Computed values

Experimentally, undoped GaAs (F-43m) has a band gap of 1.4 eV (300 K). With LAK, we obtain for Mo_Ga in SC16 gallium monoarsenide (on 1 of 16 sublattice sites) a theoretical largest gap near E_F of 0.479 eV and a theoretical energy separation between the highest filled and lowest empty states of 0.000 eV. As measured, undoped KTaO3 (Pm-3m) has a band gap of 3.4 eV. With HISS, we obtain for P_O in potassium metatantalate (Pm-3m, no. 221) (on 1 of 24 sublattice sites) (remark: doubtful) a theoretical largest gap near E_F of 1.526 eV. In the lab, undoped Si3N4 (P31c) shows an optical gap of 5.6 eV (powder, diffuse reflectance edge). With r²SCAN, we obtain for In substituting for Si (site 2 of 2) in α-Si3N4 (P31c) (1 in 12) a theoretical largest gap near E_F of 4.327 eV and a theoretical energy separation between the highest filled and lowest empty states of 0.000 eV. Calculations on H_O (3-fold site) in wolframite-type zinc tungsten oxide (on 1 of 16 sublattice sites) with r²SCAN yield a theoretical largest gap near E_F of 2.736 eV and a theoretical energy separation between the highest filled and lowest empty states of 0.328 eV. Experiment gives undoped ZnS (8H, P63mc) a band gap of 3.83 eV. With HSE, we obtain for C_Zn (site 2 of 4) in 8H-zinc monosulfide (on 1 of 24 sublattice sites) a theoretical largest gap near E_F of 1.788 eV and a theoretical energy separation between the highest filled and lowest empty states of 1.788 eV. In the lab, undoped PbO2 (β, P42/mnm) shows an optical gap of 1.7 eV. Calculations on P_O in α-plumbic oxide (on 1 of 16 sublattice sites) with HSE yield a theoretical largest gap near E_F of 0.290 eV and a theoretical energy separation between the highest filled and lowest empty states of 0.000 eV. Experiment gives undoped Ta2O5 (phase not stated) a band gap of 4.0 eV (approximate). With HSE, we obtain for Pd substituting for Ta in Ta2O5 (Cmmm) (12.5% Pd) a theoretical largest gap near E_F of 1.322 eV, a theoretical energy separation between the highest filled and lowest empty states of 0.623 eV, a net spin magnetization integrated over the cell of 1 μB and a largest atomic spin magnetic moment of 0.327 μB. Experimentally, undoped Sb2S3 (antimonite, Pnma) has a band gap of 1.7 eV. With DD-r²SCANH, we obtain for Si substituting for Sb (site 1 of 2) in Sb2S3 (P21/c) (1 in 16) a theoretical largest gap near E_F of 1.903 eV, a theoretical energy separation between the highest filled and lowest empty states of 1.903 eV, a net spin magnetization integrated over the cell of 1 μB and a largest atomic spin magnetic moment of 0.256 μB. When undoped PbSe (cubic, Fm-3m) is measured, the band gap is 0.28 eV (direct). Calculations on Lu_Pb in rock salt lead monoselenide (Fm-3m, no. 225) (12.5% Lu substitution) with HSE yield a theoretical largest gap near E_F of 1.015 eV and a theoretical energy separation between the highest filled and lowest empty states of 0.000 eV. With GGA-PBEsol, we obtain for a neutral Ga vacancy (next to 4 As) in Ga8P3As3Sb2 (Amm2) (32-atom cell) a theoretical largest gap near E_F of 0.348 eV and a theoretical energy separation between the highest filled and lowest empty states of 0.000 eV. Calculations on Sb_As in In4P3As (Pmm2, no. 25) (on 1 of 4 sublattice sites) with HSE yield a theoretical largest gap near E_F of 0.951 eV and a theoretical energy separation between the highest filled and lowest empty states of 0.951 eV. With r²SCAN, we obtain for RbPt2Se3 (R-3m, no. 166) a theoretical largest gap near E_F of 1.196 eV and a theoretical energy separation between the highest filled and lowest empty states of 1.196 eV. With HSE, we obtain for Li_Sn in Ag2SnTiS4 (Pmn21, no. 31) (on 1 of 4 sublattice sites) (remark: doubtful) a theoretical largest gap near E_F of 1.235 eV, a net spin magnetization integrated over the cell of 0.000 μB and a largest atomic spin magnetic moment of 0.000 μB. Calculations on neutral V_Mg in KMgAuSe2 (P2/c, no. 13) (cell size N_atoms = 30) with HSE yield a theoretical largest gap near E_F of 1.810 eV and a theoretical energy separation between the highest filled and lowest empty states of 1.810 eV. Calculations on TaVIr2Ge2 (Pm) with HSE yield a theoretical largest gap near E_F of 1.215 eV and a theoretical energy separation between the highest filled and lowest empty states of 1.215 eV. Calculations on neutral V_Sb (next to 4 Ga) in InGa4AlSb6 (P2, no. 3) (cell size N_atoms = 24) with r²SCAN+rVV10 (remark: doubtful) yield a theoretical largest gap near E_F of 0.257 eV.